| compound | symmetry | system | functional | result | measured |
|---|---|---|---|---|---|
| AlNbAs₂Br₂ | - | 2D sheet, strained -0.8% along both in-plane axes | HSE06@PBE | calculated band-gap energy 0.99 eV | - |
| hcp Au | P63/mmc | - | PBE | average volume per atom 18.0 Å^3/atom | volume 17.77 Å³/atom (diffraction) |